Within DFT-HSE06, a neutral vacancy on the Zn sublattice (VZn) in Ni5 Sc4 Zn1 in P4/mmm (40-atom cell) is found to have a D(E) averaged from about 0.4 eV below to about 0.4 eV above E_F of 0.471 states/eV per atom. Within DFT (LDA), a (10-10) film of YNi2Ge (about 10 Å thick (on the ordered crystal's own axes), with Au for the outermost Ni) is found to have a D(E) averaged from about 0.2 eV below to about 0.2 eV above E_F of 0.664 states/eV per atom. Within DFT (LDA), a neutral O vacancy in ZrSn2O6 in P-31m (27-atom cell, from the pure elements) (remark: doubtful: it includes the strain energy of another functional's geometry) is found to have a formation enthalpy of 4.3 eV. Within vdW-DF-cx, substitutional Ge on the Al site (GeAl) (site 2 of 7) in Al7 Cu3 Ni4 in Amm2 (7.14% Ge) is found to have a D(E) averaged from about 0.4 eV below to about 0.4 eV above E_F of 0.285 states/eV per atom. A neutral H interstitial (H(i)) in B2 P1 V5 in I4/mcm (32-atom cell) was studied in HSE12s, where its D(E) averaged from about 0.4 eV below to about 0.4 eV above E_F equals 0.258 states/eV per atom. Substitutional S on the Te site (STe) (next to 4 Ba and 2 La) in Ba1 La1 Te2 in P4/mmm (1 in 16) was studied in r2SCAN+SOC, where its D(E) averaged from about 0.4 eV below to about 0.4 eV above E_F equals 0.544 states/eV per atom. Within WC, the (0001) surface plane of Au1 Co2 Sc4 in R-3m (21.3 Å film) is found to have a vacuum work function of 2.0 eV. A sheet of Nb2 S10 Sn3 in C2/m (2 layers) was studied in rVV10, where its cleavage energy equals 0.4 J m⁻². Within DFT-r2SCAN, the (001) surface of LiO in Pnma (12.3 Å film) is found to have an electron affinity of 2.0 eV. The (110) surface plane of P1 Pd2 in Fm-3m (10.0 Å film) was studied in DFT-HSE06, where its calculated energy band gap equals 0.0 eV. 1T-niobium(IV) selenide in P-3m1 was studied in HSE12, where its calculated energy band gap equals 0.0 eV. Experimentally, NbSe2 (P63/mmc) has a band gap of 0 eV (a metal, no gap). Substitutional In on the Ge site (InGe) in Ba1 Ga2 Ge1 Mn1 in P2/m (1 in 6) was studied in DFT-r2SCAN, where its lattice parameter a equals 4.702 Å, its b equals 4.744 Å, its c lattice constant equals 4.742 Å, its average distance from the dopant site to its 2 nearest neighbors equals 2.564 Å and its per-atom volume change ΔV/V_0 equals 1.630 %. Within DFT-HSE06, Zr2Co2Sn in Cmmm (remark: doubtful: it includes the strain energy of another functional's geometry) is found to have a formation energy of -0.2 eV/atom. A neutral vacancy on the N sublattice (VN) (site 5 of 5) in Al3 B2 N5 in R3m (40-atom cell) was studied in WC (remark: doubtful: the moment doesn't fit the electron count, so bands are partly filled on this k-mesh), where its calculated maximum bandgap in the neighbourhood of the Fermi energy equals 2.171 eV and its calculated energy gap between occupied and unoccupied states equals 0.000 eV. A neutral Y-on-In antisite defect (YIn) in In3 Ni1 Si2 Y3 in P31m (27-atom cell, from the pure elements) was studied in DFT-r2SCAN, where its formation enthalpy equals 0.1 eV. Pb8 S5 Se3 in P2/m was studied in DFT-r2SCAN, where its strong-absorption onset (α = 10 μm⁻¹) equals 1.747 eV, its spectral reflectance at 589 nm equals 44.65 %, its refractive index at 589 nm equals 4.852, its Im(ñ) at 589 nm equals 0.904, its refractive index at 193 nm equals 0.803 and its Im(ñ) at 193 nm equals 1.551. Within DFT-PBEsol, the (11-20) surface of Pb5STe4 in R-3m (9.0 Å film) is found to have a surface energy per unit area of 0.3 J m⁻². Within DFT-r2SCAN, the (110) surface plane of Co2 Fe1 Ga1 in Fm-3m (6.0 Å film) is found to have a vacuum work function of 4.8 eV. Within HSE12s, the (010) surface plane of Au3 Mg2 Sn1 Sr3 in Amm2 (6.7 Å film) is found to have a calculated energy band gap of 0.0 eV. Within PET-OMAD-S (machine-learned potential), Al1 Au6 Y1 in C2/m (remark: without LO-TO splitting) is found to have a highest Γ-point phonon frequency of 236 cm-1. Within DFT-r2SCAN, Si substituting for Al (next to 8 Al, 2 Nb, 1 Ta and 1 W) in TaNbWAl9 in Fmm2 (1 in 27) is found to have a lattice parameter a of 5.389 Å, a b of 8.454 Å, a c lattice constant of 16.17 Å, an average distance from the dopant site to its 12 nearest neighbors of 2.777 Å and a per-atom volume change ΔV/V_0 of -0.343 %. Within DFT-PBEsol, a neutral native As interstitial (As(i)) in As4 P1 Se3 Y8 in R-3m (32-atom cell, from the pure elements) is found to have a formation enthalpy of 3.3 eV. A (001) film of Ca1 Ge4 In2 Ir4 (about 13 Å thick (on the ordered crystal's own axes), with Si for the outermost Ge) was studied in DFT (LDA), where its calculated energy band gap equals 0.0 eV. A neutral vacancy on the I sublattice (VI) (site 3 of 4) in caesium tetraiodomercurate in P2_1 (28-atom cell) was studied in DFT (LDA), where its calculated maximum bandgap in the neighbourhood of the Fermi energy equals 1.498 eV and its calculated energy gap between occupied and unoccupied states equals 0.000 eV.